Calculated properties

Q: What does the bands' velocities (r²SCAN, with PBEsol's spin-orbit correction) give for NaIrP [P4/nmm]?
A: The plasma energy ħω_p (r2SCAN) is 3.54 eV.

Q: What does r²SCAN+rVV10 give for Bi2CdO2Se2 [P-4m2, No. 115] (temperature: 300)?
A: The κph ∥ c (300 K, BTE, r2SCAN) is 0.62 W m-1 K-1.

Task: estimate the Eliashberg theory (on r²SCAN's linear response, with PBEsol's spin-orbit correction) result for tantalum vanadium germanide (Ta2V3Ge) [P6_3/mmc, No. 194].
Answer: r2SCAN superconducting coherence length in the clean limit, including any spin-orbit correction 11 nm, product λ⟨ω²⟩ of EPC constant and mean square phonon frequency in r2SCAN, with any SOC correction 468 meV² and ω_log 18.1 meV

Q: What does r²SCAN with independent particles and HSE06's gap give for β-gallium oxide [C2/m, No. 12]?
A: The reciprocal dispersive power is 42.6, the variation of the optical absorption onset with polarisation is 0.66 eV, the independent-particle electronic dielectric constant is 3.47, the theoretical maximum solar cell efficiency for a film 500 nm thick is 0.0 % and the α(589 nm) is 0.00 per μm.
Experiment gives it an electronic permittivity of 3.57 (β).

Task: estimate the r²SCAN, intrinsic part, bands filled at 300 K result for TaNb2C2 [R-3m].
Answer: r²SCAN intrinsic SHC for a spin current polarized along its flow direction 69 ħ/e S/cm and spin Hall conductivity (r2SCAN) -337 ħ/e S/cm

Q: What does r²SCAN+rVV10 give for the (100) face of silver indium gallium selenide (Ag3InGa2Se6) [I-4, No. 82] (remark: perhaps lowered by a distortion)?
A: The E_surf is 0.74 J/m².

Task: estimate the r²SCAN+rVV10 result for Cs2ZrW3O12 [C2].
Answer: mean atomic volume 15.9 Å³ per atom

Task: estimate the DD-r²SCANH with spin-orbit coupling result for strontium aluminate (SrAl2O4) [P2_1, No. 4].
Answer: computed band gap Eg 8.01 eV
As measured, it has a band gap of 6.5 eV.

Q: What does r²SCAN+rVV10 give for AgIn2AsTe2 [I-4m2]?
A: The phononic thermal conductivity κph parallel to the crystallographic a axis at 300 K from the BTE at the r2SCAN level is 2.31 W m-1 K-1, the κ_lat,b (300 K, BTE, r2SCAN) is 2.31 W m-1 K-1, the κph ∥ c (300 K, BTE, r2SCAN) is 1.28 W m-1 K-1, the Λ at κ_cum/κL = 0.5 (r2SCAN phonon BTE, 300 K) is 19.4 nm, the isotopically pure average lattice thermal conductivity at 300 K (r2SCAN, BTE) is 1.97 W m-1 K-1 and the 4-phonon to total scattering rate ratio for heat-carrying modes (phonon BTE, r2SCAN, 300 K) is 29.0 %.

Q: What does r²SCAN give for the (30-31) face of Sc-Hf compound ScHf5 [P-62m, No. 189]?
A: The workfunction is 3.31 eV.

Task: estimate the r²SCAN+rVV10 result for palladium germanide (Pd5Ge) [C2/m, No. 12].
Answer: mean atomic volume 14.7 Å³ per atom

Q: What does r²SCAN+rVV10 give for WBSe [R-3m]?
A: The mean atomic volume is 14.3 Å³ per atom.

Q: What does r²SCAN give for Hf2TiN [Immm]?
A: The theoretical density is 10.72 g/cm³, the decomposition energy (negative if stable) is 60 meV/atom, the atomization energy per atom is 6.57 eV/atom and the density of states at the Fermi level is 0.45 per eV per atom.

Task: estimate the r²SCAN+rVV10 result for the (001) face of Ba-Rh-Pb compound BaRhPb [C2/m, No. 12].
Answer: E_surf 0.58 J/m²

Task: estimate the r²SCAN result for the Th-Cd compound ThCd3 [P6_3/mmc, No. 194].
Answer: mean atomic volume 24.9 Å³ per atom

Task: estimate the Boltzmann equation in PET-OMat, on a structure that the potential relaxed and DFT didn't result for Cr2Si4O11 [P-1, No. 2] (temperature: 300).
Answer: mean phonon thermal conductivity κph at 300 K from the Peierls-Boltzmann equation with a learned interatomic potential 2.61 W m-1 K-1, κL along the highest-κL direction (BTE, MLIP, 300 K) 3.11 W m-1 K-1, MLIP-BTE phonon thermal conductivity at 300 K, minimised over all directions 2.15 W m-1 K-1, lattice thermal conductivity anisotropy ratio κ_max/κ_min at 300 K (BTE, machine-learned potential) 1.45, average lattice thermal conductivity without isotope scattering at 300 K from the Boltzmann transport equation with a machine-learned interatomic potential 2.62 W m-1 K-1 and average phonon linewidth-to-frequency ratio at 300 K from the Boltzmann transport equation with a machine-learned interatomic potential 2.80 %

Q: What does Boltzmann equation in r²SCAN+U, with Li's mass set to 2 give for Li5NiMn2O8 [C2/m] (temperature: 300, mass of: Li, mass: 2.0)?
A: The mean fractional linewidth ⟨Γ/ω⟩ at T = 300 K from the phonon BTE (r2SCAN+U, one element assigned a different mass) is 8.31 %.

Task: estimate the isotropic Eliashberg theory in r²SCAN result for titanium vanadium carbide (Ti5VC5) [C2/m, No. 12].
Answer: isotropic Eliashberg Tc 0.4 K

Task: estimate the r²SCAN+rVV10 result for the (201) face of tolovkite (IrSbS) [P2_13, No. 198].
Answer: E_surf 1.79 J/m²

Task: estimate the r²SCAN+rVV10 result for Cd3Te2Se [Cc].
Answer: largest principal value of the r2SCAN BTE lattice thermal conductivity tensor at 300 K 3.63 W m-1 K-1

Q: What does r²SCAN give for L12 FePt3?
A: The mean atomic volume is 14.7 Å³ per atom.
When it is measured, the volume is 14.42 Å³/atom (diffraction).

Q: What does phonons at Γ and the response to a field (r²SCAN) give for RbCu2TaS4 [Ama2]?
A: The AMSET input static dielectric constant ε0 is 7.6 and the effective phonon energy for polar optical scattering is 11 meV.

Q: What does r²SCAN give for the La-Ir-Sn compound La2Ir2Sn [C2/c, No. 15]?
A: The E_form is -0.87 eV/atom.

Task: estimate the DD-RSH-CAM with spin-orbit coupling result for calcium hafnium oxide (Ca2HfO4) [Pbam, No. 55].
Answer: computed excess of the smallest direct bandgap over the fundamental bandgap at the DD-RSH-CAM level 0.00 eV